formula & symmetry & system & method & remark & result & lab value \\
\hline
LiAgTaNbO$_6$ & R3 & - & SevenNet-0 (machine-learned potential) & without LO-TO splitting & maximum zone-center phonon frequency (no LO-TO splitting) 876 cm⁻¹ & - \\
CdHg$_2$Zn$_3$O$_6$ & Cm & under biaxial strain of -3% in the (100) plane & PBEsol & - & a-axis length 19.32 Å; unit cell dimension b 3.249 Å; lattice parameter c 5.254 Å; density 8.114 g/cc; average nearest-neighbor distance 2.027 Å; min. Cd–1NN distance 2.144 Å & - \\
Ge2SSe & - & sheet, +1% biaxial strain in its plane & rev-vdW-DF2 & - & E$_{vac}$ − E$_{VBM}$ 4.90 eV & - \\
ordered Si$_{0.25}$Ge$_{0.75}$ & P$\bar{4}$m2 & under biaxial strain of +3.6% in the (001) plane & PBEsol & without LO-TO splitting & maximum zone-center phonon frequency (no LO-TO splitting) 371 cm⁻¹ & - \\
BaSrZr$_2$O$_6$ & P4/mmm & - & LAK & doubtful: it includes the strain energy of another functional's geometry & ΔE (vs. Amm2 phase) 0.01 meV per atom & - \\
AlB2-type titanium diboride & P6/mmm & - & PBE & - & stiffness matrix element C33 453.9 GPa; stiffness matrix element C44 258.4 GPa; ν$_H$ 0.120; longitudinal sound velocity v$_l$ (polycrystalline) 11.53 km s⁻¹; isotropic aggregate V$_S$ 7.579 km s⁻¹; elastic Debye temperature θ$_D$ 1208 K & C33 440 GPa (hexagonal, single crystal, 298 K), C44 262.6 GPa (single crystal, 300 K), Poisson's ratio 0.11 (298 K), longitudinal speed of sound 11.3 km/s (ceramic, ultrasonic velocity), transverse speed of sound 7.53 km/s (polycrystal, 293 K, evaluation of measured elastic moduli), Debye temperature 1217 K (from elastic constants, resonant ultrasound spectroscopy) \\
B4Al2N5P & P3m1 & - & MACE-MPA-0 (machine-learned potential) & - & cell volume per atom 8.9 Å³ per atom & - \\
B2 nickel monoaluminide & - & - & EAM (force field) & - & VRH shear modulus G 24.29 GPa; E$_{VRH}$ 67.39 GPa; stiffness matrix element C11 104.1 GPa; stiffness matrix element C12 97.26 GPa; stiffness matrix element C44 65.40 GPa; ν$_H$ 0.387 & shear modulus 71.5 GPa (B2, 298 K), Young's modulus 188 GPa, C11 199 GPa, C12 143.2 GPa (single crystal), C44 112 GPa (B2, single crystal, 298 K), Poisson's ratio 0.31 (single crystal, aggregate average of measured single-crystal constants) \\
BaWO$_3$ & Pm$\bar{3}$m & - & PET-OMAD-S (machine-learned potential) & - & bulk modulus B 203 GPa & - \\
HfTiV$_2$O$_8$ & Cmm2 & under uniaxial strain of +1.2% in the [100] direction & PBE & - & maximum first-shell bond length around vanadium 2.090 Å; average strain perpendicular to the loading direction -0.349 % & - \\
K$_2$TaNbO$_6$ & P4/mmm & under uniaxial strain of +2.4% in the [001] direction & r2SCAN & - & cell volume per atom 12.9 Å³ per atom & - \\
LiCoOsO$_4$ & P4$_1$22 & - & r2SCAN & - & largest atomic spin magnetic moment 2.580 μ_B & - \\
Pd3P2S8 & P-3m1 & +1.5% uniaxial strain along [1-100] & PBE+D3(BJ) & - & m$_h$* (harmonic average over directions) 1.242 m_0; energy difference ΔE with respect to the unstrained lattice 0.246 meV per atom; uniaxial normal stress (compression negative) 0.292 GPa & - \\
Mn2GaAlSn2 & P4mm & - & LDA & doubtful: the result may owe much to the strain of another method's geometry & DOS near E$_F$ (about ±0.2 eV) 0.623 states/eV per atom; spin polarization around the Fermi energy 8.11 %; largest atomic spin magnetic moment 2.348 μ_B & - \\
NbAl2 & I4/mmm & - & PBEsol & - & DOS near E$_F$ (about ±0.2 eV) 0.737 states/eV per atom; average electron speed at the Fermi level 4.334 10⁵ m/s & - \\
t-zirconium(IV) oxide & - & - & PBEsol & doubtful & m$_h$* (harmonic average over directions) 1.543 m_0 & - \\
LaTaO$_4$ (lanthanum orthotantalate) & P$\bar{4}$m2 & - & HSE06@PBE & - & computed band gap 3.90 eV & - \\
MnFeCo$_2$Ni$_4$ & Pmm2 & +3.6% strain along [001], no Poisson relaxation & PBEsol & - & average nearest-neighbor distance 2.472 Å; min. Fe–1NN distance 2.469 Å; maximum first-shell bond length around iron 2.505 Å & - \\
TiVMnFe & P4mm & at a pressure of 2.5 GPa & LDA & doubtful: the average over energy may be far from the value at the Fermi level itself, and can even change the other way & DOS near E$_F$ (about ±0.2 eV) 0.307 states/eV per atom & - \\
Mg2PCl & P3m1 & - & PBE & - & softest optical mode frequency at q = 0 (negative if unstable) 75.01 cm⁻¹; average ε$_∞$ 5.400; orientationally averaged refractive index in the long-wavelength limit 2.324 & - \\
W3Pt & Pm-3m & - & WC & - & DOS near E$_F$ (about ±0.2 eV) 0.771 states/eV per atom; average electron speed at the Fermi level 6.086 10⁵ m/s & - \\
NiBi$_2$ & P31m & - & PBEsol & - & cell volume per atom 23.3 Å³ per atom & - \\
CuAlNCl & R3m & - & PBE+D3(BJ) & - & computed band gap 0.00 eV & - \\
GeSi$_4$C$_4$Sn & R3m & - & revPBE+D3(BJ) & - & ΔH$_f$ 0.25 eV atom⁻¹ & - \\
PtNi$_2$GeSi$_2$ & Pmm2 & - & PBE & - & ΔH$_f$ -0.32 eV atom⁻¹ & - \\
LaYGa$_2$O$_6$ & P4/mmm & - & PBE & - & computed E$_g$^dir 3.501 eV & - \\
Ge3Si3N8 & R3 & +1% biaxial strain in the (0001) plane, other dimensions held & PBE & - & computed E$_g$^dir 2.654 eV & - \\
KTa$_3$O$_8$ & Pmmn & - & SevenNet-l3i5 (machine-learned potential) & - & softest optical mode frequency at q = 0 (negative if unstable) 46.92 cm⁻¹ & - \\
CdHgBe$_3$Se$_5$ & Imm2 & +2.4% strain along [100], no Poisson relaxation & PBE & - & computed E$_g$^dir 1.061 eV & - \\
GeSi5 & P2/m & at 3 GPa & LDA & doubtful & electron band mass 0.25 m_0 & - \\
ordered GaAs$_{0.5}$Sb$_{0.5}$ & P3m1 & under biaxial strain of +3% in the (0001) plane & PBE & - & cell volume per atom 28.2 Å³ per atom & - \\
Mo6IrAu & Pm-3 & +2% biaxial strain in the (110) plane & r2SCAN & - & DOS near E$_F$ (about ±0.2 eV) 1.006 states/eV per atom & - \\